{"compound": "AsI3 (arsenic(III) iodide)", "space_group": "R-3, rhombohedral", "method": "SCAN", "remark": "it relaxed far from the starting structure", "volume [Å³ per atom]": 38.7, "experiment": "volume 40.19 Å³/atom (diffraction)"}
{"compound": "γ-Ge3N4", "space_group": "Fd-3m", "method": "r2SCAN", "volume [Å³ per atom]": 10.0}
{"compound": "SnF4 (tin tetrafluoride)", "space_group": "I4/mmm, tetragonal", "method": "r2SCANh", "volume [Å³ per atom]": 12.9, "experiment": "volume 13.01 Å³/atom (diffraction)"}
{"compound": "Cu3Au-type CrPt3", "method": "SCAN", "net magnetic moment μ [μB/atom]": 0.79, "experiment": "net moment 0.63 μB/atom (from the magnetisation, on an annealed alloy)"}
{"compound": "FeB-type YNi", "space_group": "Pnma", "method": "B3LYP", "volume [Å³ per atom]": 20.5, "experiment": "volume 20.34 Å³/atom (diffraction)"}
{"compound": "α-quartz-type GaAsO4", "space_group": "P3121", "method": "RPBE", "unit-cell edge length a [Å]": 5.218, "length of lattice vector c [Å]": 11.790, "experiment": "a = 5 Å (low quartz type)"}
{"compound": "LiCa3OsO6", "space_group": "R-3c, rhombohedral", "method": "vdW-DF-cx", "remark": "in its own antiferromagnetic order", "net magnetic moment μ [μB/atom]": 0.00}
{"compound": "spinel cadmium chromium sulfide", "space_group": "Fd-3m, cubic", "method": "revTPSS", "E_form [eV per atom]": -0.72}
{"compound": "delta′-LiAl3", "space_group": "Pm-3m, cubic", "method": "r2SCAN+D3", "volume [Å³ per atom]": 15.7}
{"compound": "orthorhombic iron disilicide", "method": "r2SCAN+D3", "unit-cell edge length a [Å]": 9.761, "unit-cell edge length b [Å]": 7.673, "length of lattice vector c [Å]": 7.720, "experiment": "a = 9.863, b = 7.791, c = 7.833 Å (diffraction, on the paper's own axes)"}
{"compound": "In2BP3O12", "space_group": "P63/m, hexagonal", "system": "at the r2SCAN geometry", "method": "DD-r2SCANH with spin-orbit coupling", "calculated energy gap [eV]": 8.37}
{"compound": "LiBO2 (lithium metaborate)", "space_group": "P21/c, monoclinic", "method": "PBE", "unit-cell edge length a [Å]": 5.683, "unit-cell edge length b [Å]": 4.394, "length of lattice vector c [Å]": 6.706, "lattice angle β [deg]": 109.18, "experiment": "a = 5.853, b = 4.346 Å (monoclinic, infinite BO2 chains, single crystal, P2_1/c setting, single-crystal XRD, on the paper's own axes)"}
{"compound": "defect chalcopyrite mercury gallium selenide", "space_group": "I-4, tetragonal", "method": "B3LYP", "calculated energy gap [eV]": 1.92, "experiment": "band gap 1.95 eV (defect chalcopyrite, 298 K)"}
{"compound": "antifluorite disodium sulfide", "method": "revTPSS", "volume [Å³ per atom]": 23.6, "experiment": "volume 23.39 Å³/atom (diffraction)"}
{"compound": "Cs2MgSn3Se8", "space_group": "P212121, orthorhombic", "method": "vdW-DF3-opt2", "volume [Å³ per atom]": 32.7, "experiment": "volume 33.29 Å³/atom (293 K, diffraction)"}
{"compound": "ErBiW2O9", "space_group": "Pnma, orthorhombic", "method": "r2SCAN+D3", "volume [Å³ per atom]": 13.4, "experiment": "volume 13.79 Å³/atom (293 K, diffraction)"}